DFT results

compound; space group; case; method; remark; result; observed
trigonal RbGaAsH; P3m1; -; optPBE-vdW; -; formation enthalpy -0.42 eV per atom; -
wurtzite magnesia; P63mc; -; HSE06+BSE; -; "lowest direct exciton binding energy 0.690 eV; photon energy of the first optically allowed exciton resonance 4.386 eV; real part of the complex refractive index at 589 nm with excitonic effects 1.753"; "MgO (periclase, Fm-3m): refractive index 1.66 (at 4300 nm); MgO (rocksalt, Fm-3m): exciton binding energy 140 meV"
triclinic ordered Ba2Sn0.5Ge0.5Se0.5S3.5; P1; -; optB88-vdW; -; conduction-band effective mass 0.43 m_0; -
orthorhombic AuSn2; Pnnm; +3% equibiaxial strain in (010); PET-OMat-S (machine-learned potential); doubtful: it relaxed to a cell whose proportions differ from the given one's by over 8%; lowest optical phonon frequency at Γ (imaginary shown as negative) 32.18 1/cm; -
tetragonal CoNi8; I4/mmm; -; hybrid DFT (HSE06); -; calculated E_g 0.00 eV; -
Mg2Cu3As; R-3m; -; SevenNet-0 (machine-learned potential); -; bulk modulus B_0 95 GPa; -
rhombohedral Na3MoO3F3; R3; -1.5% equibiaxial strain in (0001); PET-OMat-S (machine-learned potential); -; volume per atom 13.6 Å3/atom; unstrained Na3MoO3F3 (R3): volume 13.31 Å³/atom (diffraction)
orthorhombic calcium magnesium oxide; Pmmn; +2.4% equibiaxial strain in (001); DFT (r2SCAN); without LO-TO splitting; highest-frequency Γ mode without LO–TO splitting 533 1/cm; -
NaGaGeSe3S; P1; -; PET-OMAD-S (machine-learned potential); -; bulk modulus B_0 22 GPa; -
BaCa3Ge8; R32; -3% uniaxial strain along [0001]; DFT-PBEsol; -; lowest optical phonon frequency at Γ (imaginary shown as negative) -46.40 1/cm; -
Ti2Au4Ni2B; I4/mmm; -; DFT-PBEsol; without LO-TO splitting; highest-frequency Γ mode without LO–TO splitting 639 1/cm; -
trigonal AgCs2GaF6; P-3m1; -; TASK; -; conduction-band effective mass 0.77 m_0; -